Calculated properties

r²SCAN gives ThNi8Si4B (I4/mcm) a heat of formation of -0.59 eV per atom.
r²SCAN gives Na2La2O2I5 (C2/m) a net magnetic moment μ of 0.00 μB/atom.
r²SCAN+rVV10 predicts that BeB7 (Ima2) has a heat of formation of -0.07 eV per atom.
r²SCAN+rVV10 gives MnTi2O4F3 (Pmmm) a density of 3.78 g/cc, an energy relative to the most stable decomposition products of 93 meV atom⁻¹, an E_coh of 5.85 eV per atom and a density of states at the Fermi level of 0.23 per eV per atom.
r²SCAN+rVV10 predicts that CuCrO4 (Cmcm) has a K_0 of 88 GPa.
r²SCANh gives SrAg3O4 (Pm-3n) a net magnetic moment μ of 0.00 μB/atom.
PBEsol predicts that Lu2NpSc2Pt5 (Cmcm) has a net magnetic moment μ of 0.00 μB/atom.
r²SCAN predicts that La8Ni8I3 (P-6m2) has an average volume per atom of 27.2 A^3/atom.
HSE06 gives Li2WO4 (I4/mmm) a theoretical E_g^dir of 2.24 eV and a density of 5.90 g/cc.
r²SCAN+D4 predicts that HgPtO2 (I41/a) (no spin) has a density of 12.53 g/cc.
r²SCAN predicts that YCoC (P4_2/mmc) has a net magnetic moment μ of 0.00 μB/atom.
r²SCAN gives VNiPt (Imm2) a modulus of elasticity in shear of 104.3 GPa and an E of 275 GPa.
DD-r²SCANH predicts that CaO2 (C2/c) has a theoretical bandgap of 6.99 eV.
r²SCAN predicts that FeNiB (Ima2) has a net magnetic moment μ of 0.92 μB/atom.
PBE predicts that MgGa4 (Immm) has a modulus of elasticity in shear of 6 GPa and an E of 17 GPa.
r²SCAN gives Sc2O (R-3m) a net magnetic moment μ of 0.00 μB/atom.
HSE06 predicts that RaSr2Bi2 (C2/c) has a theoretical bandgap of 0.79 eV.
HSE06 predicts that K2TiBr6 (P21/c) has a theoretical bandgap of 2.75 eV.
HSEsol gives SrCuScS3 (Cmcm) a heat of formation of -1.86 eV per atom.
HSE06 gives KNaB2O4 (P2_1/m) a heat of formation of -2.31 eV per atom.
r²SCAN+U predicts that LiV2O4 (Imma) has an average volume per atom of 10.2 A^3/atom. In the lab, LiV2O4 (Fd-3m) shows a volume of 10.00 Å³/atom (295 K, diffraction).
HSE06 gives CsCl-type AgCl a theoretical bandgap of 2.01 eV. In experiments on AgCl (rock-salt, Fm-3m), the band gap is 3.2 eV (300 K, indirect).
r²SCAN gives LiV2HO2 (P-3m1) a heat of formation of -1.83 eV per atom.
r²SCAN+rVV10 gives K4Ra2SnAs4 (Pna21) a density of 4.34 g/cc and an E_coh of 2.88 eV per atom.
HSE06 predicts that Cs2ThO3 (Cmc2_1) has a theoretical E_g^dir of 4.11 eV.
PBE gives Cs2KInSb2 (Ibam) an average volume per atom of 45.0 A^3/atom.
HSE06 predicts that Li2CdSiO4 (Pmn2_1) has a theoretical bandgap of 4.58 eV.
HSE06 gives Pb2O3 (P6_3) a theoretical E_g^dir of 2.30 eV.
r²SCAN gives HfZr (Pmmm) a density of 9.91 g/cc, an energy relative to the most stable decomposition products of 41 meV atom⁻¹, an E_coh of 6.01 eV per atom and a density of states at the Fermi level of 0.71 per eV per atom.
PBE gives KUO2(AsO4) (Cmme) a density of 4.06 g/cc, an energy relative to the most stable decomposition products of -22 meV atom⁻¹ and an E_coh of 5.47 eV per atom.
r²SCAN+rVV10 gives CsSbTe3 (P21/c) a theoretical bandgap of 0.62 eV.
r²SCAN+U gives Mn2FeO6 (P1) a heat of formation of -1.62 eV per atom.